wurtzite GaP (space group P63mc) was studied in DFT (r2SCAN), where its cell length a equals 3.843 Å and its unit-cell edge length c equals 6.333 Å. In the lab, GaP (P63mc) shows a = 3.842, c = 6.335 Å (nanostructure, synchrotron X-ray diffraction).
Within DFT (r2SCAN), the point defect Sn_Sr[0] (7-fold site) in orthorhombic Sr2SnS3Se (space group Ama2) (28-atom supercell, referenced to the pure elements) is found to have an E_form of 4.25 eV.
Within hybrid DFT (HSE06), the point defect Te_As in a sheet of AsP3 (on 1 of 12 sublattice sites) is found to have a computed widest band gap in the vicinity of the Fermi level of 1.315 eV, a computed gap between the highest occupied and lowest unoccupied levels of 1.315 eV, a net μ_spin per cell of 1 Bohr magnetons and a max. atomic spin moment m_s of 0.343 Bohr magnetons.
Within r2SCAN+rVV10+SOC, Pd substituting for Cu in IrCoCuSi (space group F-43m) (1 in 8) is found to have an electronic DOS in a window of about ±0.4 eV centered on the Fermi energy of 0.660 states/eV per atom.
Within PET-OMAD-S (machine-learned potential), monoclinic ZrSnS4 (space group P21) is found to have a Voigt–Reuss–Hill shear modulus of 28.41 GPa, a VRH Young's modulus of 75.38 GPa, a Voigt-Reuss-Hill Poisson ratio ν_VRH of 0.327, a longitudinal wave velocity of the polycrystalline aggregate of 5.020 km s⁻¹, a transverse acoustic velocity v_T in polycrystalline form of 2.547 km s⁻¹ and a Debye temperature Θ_D from the average sound velocity of 306.2 K.
rhombohedral Hf2ZrCr2N5 (space group R-3m) was studied in HISS, where its max. atomic spin moment m_s equals 2.634 Bohr magnetons.
Within DFT-PBEsol, Y3Sc3P2As3Sb (space group Cm) is found to have a V/N of 22.0 A^3/atom.
monoclinic Pb2HfTiO6 (space group Cm) was studied in WC, where its computed widest band gap in the vicinity of the Fermi level equals 2.728 eV and its computed gap between the highest occupied and lowest unoccupied levels equals 2.728 eV.
the (001) monoclinic GeSi2O6 surface (space group C2/c) (slab thickness = 9.0 Å) was studied in vdW-DF3-opt1 (remark: doubtful: it includes the strain energy of another functional's geometry), where its E_surf equals 1.90 J/m2.
AlFe9Si6 (space group Amm2) (close pair) was studied in DFT (r2SCAN), where its electronic DOS in a window of about ±0.4 eV centered on the Fermi energy equals 0.577 states/eV per atom, its DOS spin polarization near E_F equals -50.44 % and its max. atomic spin moment m_s equals 2.411 Bohr magnetons.
A (001)-oriented film of Cr2Rh5 (approximately 10 Å in thickness, {11-23}-oriented with respect to the parent hexagonal axes) was studied in optB88-vdW, where its vacuum work function equals 4.41 eV.
Within r2SCAN+rVV10, the (010) monoclinic Mg2GeSiO6 surface (space group P21/c) (slab thickness = 7.6 Å) is found to have an E_surf of 1.83 J/m2.
Within hybrid DFT (HSE06), the (010) orthorhombic Rb2CuTaSe4 surface (space group Fddd) (slab thickness = 10.4 Å) is found to have a computed minimum direct energy gap of 2.312 eV.
Within r2SCAN+rVV10, monoclinic Cr2AlInSe6 (space group Cm) is found to have a total magnetic moment per atom of 0.60 Bohr magnetons per atom.
Within PET-OMat-S (machine-learned potential), NaCaClBr2 (space group Cmcm) is found to have a K_0 of 19 GPa.
monoclinic In4Ga2PAs5 (space group Pm) was studied in PET-MAD-S 1.6 (machine-learned potential), where its ΔH_f equals -0.39 eV per atom.
orthorhombic Ca2NiCuSn4 (space group Amm2) was studied in DFT (r2SCAN), where its V/N equals 23.4 A^3/atom.
Within DFT-PBEsol, a neutral H interstitial in K2MgCl2I2 (space group I4/mmm) (35-atom cell, from the pure elements) is found to have an E_form of 2.15 eV.
The (311) surface of Ra2Sn (space group Fm-3m) (10.2 Å film) was studied in DFT (r2SCAN), where its ⟨d_NN⟩ equals 3.455 Å, its extent of the slab's atomic coordinates along the surface normal equals 8.789 Å and its minimum interatomic distance equals 3.335 Å.
the (010) monoclinic Ga2AlBAs4 surface (space group Cm) (slab thickness = 7.7 Å) was studied in optPBE-vdW (remark: doubtful: it includes the strain energy of another functional's geometry), where its E_surf equals 0.65 J/m2.
The point defect W_Ta in tetragonal GaTaO4 (space group I41md) (on 1 of 8 sublattice sites) was studied in DFT-PBEsol, where its net μ_spin per cell equals 1 Bohr magnetons.
The point defect Bi_As[0] in tetragonal Ca2BiAs (space group P4/mmm) (32-atom supercell, referenced to the pure elements) was studied in r2SCAN+rVV10 (remark: doubtful), where its E_form equals 0.79 eV.
The point defect La_Ba in tetragonal BaMg2Si2 (space group I4/mmm) (on 1 of 5 sublattice sites) was studied in DFT-PBEsol, where its electronic DOS in a window of about ±0.4 eV centered on the Fermi energy equals 0.383 states/eV per atom.
the (110) tetragonal MgMnAu2 surface (space group P4/mmm) (slab thickness = 6.8 Å) was studied in mBEEF, where its total magnetic moment per atom equals 1.15 Bohr magnetons per atom.
Within WC, the point defect P_O (4-fold site) in trigonal RbCrS2O8 (space group P-3) (on 1 of 24 sublattice sites) is found to have a max. atomic spin moment m_s of 2.365 Bohr magnetons.
Within PET-OMat-S (machine-learned potential), the point defect Se_i[0] in tetragonal ordered CaSe0.8Te0.2 (space group I4/m) (30-atom supercell, referenced to the pure elements) is found to have an E_form of 1.57 eV.
triclinic Cu3AgHg2Si2S8 (space group P1) was studied in DFT-PBEsol, where its energy relative to the composition-weighted average of Cu2HgSiS4 and Ag2HgSiS4 in their Pmn21 forms equals 4.818 meV per atom.
The point defect Sb_Te (site 2 of 3) in trigonal Hf2NbS3Te3 (space group P3m1) (on 1 of 12 sublattice sites) was studied in DFT (LDA) (remark: doubtful: it includes the strain energy of another functional's geometry), where its substitutional energy equals 0.96 eV.
The point defect V_Zr[0] in rhombohedral ordered Hf0.5Zr0.5Ge (space group R-3m) (28-atom supercell) was studied in hybrid DFT (HSE06), where its electronic DOS in a window of about ±0.4 eV centered on the Fermi energy equals 0.290 states/eV per atom.
The (100) surface of ZrPd5Ag2 (space group I4/mmm) (6.0 Å film) was studied in DFT (r2SCAN), where its vacuum work function equals 4.53 eV.
Within PET-OMAD-S (machine-learned potential), orthorhombic Nb8Ir (space group Fmmm) is found to have a V/N of 17.1 A^3/atom.
The (001) surface of IrNi (space group I41/amd) (7.5 Å film) was studied in DFT (LDA), where its vacuum work function equals 5.27 eV.